DFT results

* Al2AsSb (P3m1): SevenNet-l3i5 (machine-learned potential) (remark: without LO-TO splitting) highest optical phonon frequency at Γ 315 cm⁻¹
* AlBN2 (P3m1), -3% biaxial strain in the (0001) plane: DFT (PBE) (remark: without LO-TO splitting) highest optical phonon frequency at Γ 1148 cm⁻¹
* rhombohedral ScInO₃ (R-3), -1% biaxial strain in the (0001) plane: DFT (PBEsol) (remark: without LO-TO splitting) highest optical phonon frequency at Γ 618 cm⁻¹
* tetragonal NbP (I4₁md), -1% biaxial strain in the (001) plane: DFT (PBEsol) (remark: without LO-TO splitting) highest optical phonon frequency at Γ 393 cm⁻¹ [experiment: unstrained NbP (I41md): highest zone-centre phonon 391 cm⁻¹ (single crystal, Raman at room temperature)]
* monoclinic WMoO₆ (P2₁/m): DFT (PBEsol) (remark: without LO-TO splitting) highest optical phonon frequency at Γ 1020 cm⁻¹
* cubic LuYOsMg (F-43m): DFT (PBE) (remark: without LO-TO splitting) highest optical phonon frequency at Γ 275 cm⁻¹
* CsCl-type RuAl, +2% biaxial strain in the (111) plane: DFT (PBEsol) (remark: without LO-TO splitting) highest optical phonon frequency at Γ 334 cm⁻¹
* hexagonal Co₄InGa (P-6m2): MACE-MPA-0 (machine-learned potential) (remark: without LO-TO splitting) highest optical phonon frequency at Γ 276 cm⁻¹
* rhombohedral Ta₂Nb₂WGe₅ (R-3m): PET-OMat-S (machine-learned potential) (remark: without LO-TO splitting) highest optical phonon frequency at Γ 248 cm⁻¹
* trigonal LaAlP₂ (P3m1): DFT (PBE) (remark: without LO-TO splitting) highest optical phonon frequency at Γ 402 cm⁻¹
* CuAu-ordered GaAlAs₂ (P-4m2): DFT (PBE) (remark: without LO-TO splitting) highest optical phonon frequency at Γ 358 cm⁻¹
* monoclinic SnPtS₄ (P2/m): PBE+D3(BJ) (remark: without LO-TO splitting) highest optical phonon frequency at Γ 333 cm⁻¹